- SbInO3 [Cm]: OFR2 reciprocal of the direction-averaged inverse hole effective mass 1.949 mₑ
- Hf5Te4 [I4/m], (001) plane strained biaxially by +1%, remaining dimensions unchanged: DFT (PBEsol) D(E) averaged from about 0.2 eV below to about 0.2 eV above EF 0.527 states/eV per atom, strain energy per atom 2.277 meV per atom, direction-averaged in-plane stress σip (positive for tension) 1.757 GPa
- CaTiIrAl [P4/nmm]: DFT (PBEsol) theoretical Eg 0.0 eV
- BaLuAuS2Te [Cmcm]: N12 (remark: doubtful: it includes the strain energy of another functional's geometry) ΔHf -1.3 eV per atom
- AuCuS [Cmcm]: PET-MAD-S 1.6 (machine-learned potential) lowest Γ-point phonon frequency excluding acoustic modes (imaginary reported as negative) 55.02 cm⁻¹
- PdCu5Sn2 [Pmm2]: r2SCAN meta-GGA D_calc 9.538 g cm⁻³, average nearest-neighbor distance 2.643 Å, lattice parameter a 4.356 Å, unit-cell parameter b 5.547 Å, c lattice constant 4.767 Å, average Pd-site bond length (12 nearest neighbors) 2.759 Å
- BaCaSbBr [R-3m]: r2SCAN meta-GGA volume per atom 39 Å3/atom
- SrScPt2Ga2 [P-3m1]: vdW-DF2 volume per atom 23 Å3/atom
- rock salt InP [Fm-3m]: DFT (PBEsol) volume per atom 20 Å3/atom [experimental value: InP (F-43m): volume = 25.03 Å³/atom (diffraction)]
- KScHfTiO6 [F-43m]: DFT (PBEsol) theoretical Eg 1.2 eV
- WCr2PtC [P4/mmm], -0.5% (001) biaxial strain: DFT (PBEsol) D(E) averaged from about 0.4 eV below to about 0.4 eV above EF 0.923 states/eV per atom, maximum local spin moment 0.594 μB, strain energy per atom 1.167 meV per atom, direction-averaged in-plane stress σip (positive for tension) -3.240 GPa
- Sc2BC2 [I4/mmm], -0.75% (001) biaxial strain: MACE-MPA-0 (machine-learned potential) lowest Γ-point phonon frequency excluding acoustic modes (imaginary reported as negative) 201.6 cm⁻¹
- Hf4Pd7Ge6 [Im-3m], at 2.5 GPa: DFT (PBEsol) volume per atom 16 Å3/atom
- BaAgNiAl5 [C2/c]: r2SCAN meta-GGA ΔHf -0.3 eV per atom
- Ti5Mo3 [P4/mmm], uniaxially strained by -2.25% along [001]: DFT-LDA volume per atom 15 Å3/atom
- Sc2Sb2Se3Te3 [Pm]: HSE06+D3 volume per atom 28 Å3/atom
- PtCoSn [C2/m]: DFT (PBEsol) lowest Γ-point phonon frequency excluding acoustic modes (imaginary reported as negative) 75.51 cm⁻¹
- PtPdIr6Si4 [Pm]: DFT (PBEsol) D(E) averaged from about 0.4 eV below to about 0.4 eV above EF 0.486 states/eV per atom
- Li3NbS2Se2 [Cmm2]: PBE0 theoretical Eg 4.2 eV
- HfSi3C4 [P-43m], 50% unlike-species pairs, Imm2 ordering: r2SCAN+rVV10 electron effective mass m* 0.38 mₑ
- Cu2SiSe3 [Cm], 56% unlike-species pairs, Cm ordering: r2SCAN meta-GGA lattice parameter a 6.765 Å, unit-cell parameter b 11.55 Å, c lattice constant 3.888 Å, D_calc 5.237 g cm⁻³, average nearest-neighbor distance 2.327 Å [experimental value: Cu2SiSe3 (β, monoclinic, Cc): density = 5.15 g/cm³]
- Pd2B [Pnnm], +2.25% (001) biaxial strain: r2SCAN meta-GGA theoretical Eg 0.0 eV
- Zn4CoIr7 [C2]: r2SCAN meta-GGA D(E) averaged from about 0.4 eV below to about 0.4 eV above EF 0.784 states/eV per atom, spin polarization near EF 6.00 %, maximum local spin moment 1.916 μB
- MgCo2 [Fd-3m], collinear uudd ordering: DFT (PBEsol) total magnetic moment per atom 0.0 μB/atom